Computed values

rock-salt AgCl (Fm-3m), initial structure: rock salt | LDA | V/N: 19.2 A^3/atom; vs measured: volume 21.33 Å³/atom (diffraction)